DFT results

Measurements on CoO (Fm-3m) find a volume of 9.71 Å³/atom (diffraction).
Task: estimate the DFT (PBE) result for rock-salt cobalt(II) oxide in Fm3̄m, #225.
Answer: average volume per atom 9.2 Å3/atom